DFT results

Ni2Pt2GeSi3 (Pm), -0.8% uniaxial strain along [010] / MACE-MPA-0 (machine-learned potential) / volume: 14.2 Å³/atom
Ba2PbSnO6 (Fm-3m), at 6 GPa / GGA-PBEsol / volume: 14.3 Å³/atom
SnGe3O8 (Immm, no. 71) / GGA-PBEsol (remark: doubtful) / mean electronic relative permittivity: 4.542 / long-wavelength refractive index (mean over directions): 2.131
Cd5HgSe6 (cadmium mercury selenide) (P-3m1, no. 164) / GGA-PBEsol / volume: 22.5 Å³/atom
K2AuYCl6 (potassium gold yttrium chloride) (Fm-3m, no. 225) / LAK (remark: doubtful) / mean electron mass: 0.43 m_e
Ga4AlN2Sb3 (R3m, no. 160) / GGA-PBEsol / density: 5.467 g/cm³ / mean distance to the nearest neighbour: 2.246 Å / lattice constant a: 3.840 Å / lattice constant c: 49.89 Å / mean distance from the N site to its 4 nearest neighbours: 2.173 Å
Pb8S7Se (P2/m, no. 10), under biaxial strain of -0.75% in the (001) plane / MACE-MPA-0 (machine-learned potential) / volume: 27.4 Å³/atom
YScAlN3 (yttrium scandium aluminum nitride) (P3m1, no. 156), (0001) biaxial strain, ε∥ = +1.5%, ε⊥ = 0 / GGA-PBEsol (remark: without LO-TO splitting) / top optical phonon: 638 cm-1
RbSn2As3O12 (R-3, no. 148) / GGA-PBEsol / volume: 14.8 Å³/atom
SiGe (P63mc, no. 186) / GGA-PBEsol / density: 3.943 g/cm³ / mean distance to the nearest neighbour: 2.394 Å / lattice constant a: 3.912 Å / lattice constant c: 19.20 Å / mean distance from the Ge site to its 4 nearest neighbours: 2.397 Å
hieratite (K2SiF6), +1.6% uniaxial deformation along [001], cell otherwise fixed / BLYP / mean electron mass: 0.55 m_e
Sn3S2Se (P-3m1, no. 164), using the Cd3S2Se cell parameters / GGA-PBEsol / elastic constant C44: 87.45 GPa / Poisson's ratio (Hill average): 0.390 / longitudinal speed of sound in a polycrystal: 4.758 km/s / transverse speed of sound in a polycrystal: 2.022 km/s / elastic Debye temperature: 248.6 K
Ag2PdH4 (silver palladium hydride) (I4/mmm, no. 139) / GGA-PBEsol / density: 7.622 g/cm³ / mean distance to the nearest neighbour: 1.849 Å / lattice constant a: 5.062 Å / lattice constant c: 5.548 Å / mean distance from the Ag site to its 8 nearest neighbours: 2.267 Å
Hf2GeSiO8 (Cmmm, no. 65) / MACE-MPA-0 (machine-learned potential) / lowest optical phonon at the zone centre (negative if imaginary): 54.71 cm⁻¹
Zr3N2O3 (Cmc21), +2% biaxial strain in the (100) plane / HSE06@PBE / theoretical band gap: 4.30 eV
MgCdIn4O8 (F-43m), on the lattice of MgCdGa4O8 / PBEsol+D3 / theoretical smallest direct gap: 2.184 eV
CaNbO2S (P4/mmm, no. 123), using the SrNbO2S cell parameters / LDA / elastic constant C33: 239.2 GPa / elastic constant C44: 20.03 GPa / Poisson's ratio (Hill average): 0.321
CaFe4B4 (calcium iron boride) (P42/n, no. 86) / GGA-PBE / energy of formation: -0.37 eV/atom
Pb4S2SeTe (Pm, no. 6) / rev-vdW-DF2 / density: 7.651 g/cm³ / mean distance to the nearest neighbour: 2.904 Å / lattice constant b: 4.349 Å / lattice constant c: 12.60 Å / β of the conventional cell: 90.09 °
K2NaAlF6 (potassium sodium aluminum fluoride) (Fm-3m, no. 225), under biaxial strain of -2.25% in the (111) plane / PET-MAD-S 1.6 (machine-learned potential) / energy relative to the unstrained cell: 4.448 meV/atom / mean in-plane stress, positive in tension: -2.481 GPa
YH3 (Fm-3m), -2.4% biaxial strain in the (001) plane / r²SCAN / density of states within about 0.2 eV of the Fermi level: 0.045 states/eV per atom / energy relative to the unstrained cell: 0.192 meV/atom / mean in-plane stress, positive in tension: -0.285 GPa
ScInO3 (scandium indium oxide) (R32, no. 155), under biaxial strain of -4.5% in the (0001) plane / GGA-PBE / energy relative to the unstrained cell: 53.00 meV/atom / mean in-plane stress, positive in tension: -15.32 GPa
TiMoN2 (titanium molybdenum nitride) (P3m1, no. 156) / GGA-PBE / volume: 10.0 Å³/atom
HfMoSe5 (hafnium molybdenum selenide) (Pm, no. 6), 2.5 GPa / LDA / density of states within about 0.4 eV of the Fermi level: 0.426 states/eV per atom
Sc3InAlN5 (Imm2), +0.75% biaxial strain in the (001) plane / PET-OMat-S (machine-learned potential) / volume: 11.4 Å³/atom
Ge5Si (Imm2, no. 44), under biaxial strain of +1% in the (001) plane / r²SCAN (remark: without LO-TO splitting) / top optical phonon: 389 cm-1
MgPbO2 (magnesium lead oxide) (P4mm, no. 99) / rev-vdW-DF2 / volume: 17.7 Å³/atom
calcite-type NiCO3 / r²SCAN / largest spin moment on one atom: 1.681 μB; vs lab value: ordered moment = 1.9 μB (for Ni, at 4.5 K, by neutron diffraction, on a powder)
zinc-blende HgS, using the CdS cell parameters / GGA-PBEsol / longitudinal speed of sound in a polycrystal: 3.396 km/s / transverse speed of sound in a polycrystal: 1.371 km/s / elastic Debye temperature: 158.7 K; vs lab value: unstrained HgS (cinnabar, P3121): longitudinal speed of sound = 2.4 km/s, transverse speed of sound = 1.27 km/s; unstrained HgS (phase not stated): Debye temperature = 152 K (calorimetric, extrapolated to 0 K)
NaVO2S (P4/mmm, no. 123) / GGA-PBEsol / energy of formation: -1.66 eV/atom
ZrMo3Te8 (zirconium molybdenum telluride) (Pm, no. 6), 2 GPa / vdW-DF-cx / density of states within about 0.4 eV of the Fermi level: 0.492 states/eV per atom
intermetallic Hf2Au (I4/mmm, no. 139) / GGA-PBEsol / density of states within about 0.2 eV of the Fermi level: 0.368 states/eV per atom / mean Fermi velocity: 4.957 10⁵ m/s / Drude plasma energy (mean over directions): 3.763 eV / Drude plasma energy (in the basal plane): 3.868 eV / Drude plasma energy (along c): 3.543 eV / resistivity times mean free path, ρλ (mean over directions): 19.55 10⁻¹⁶ Ω m²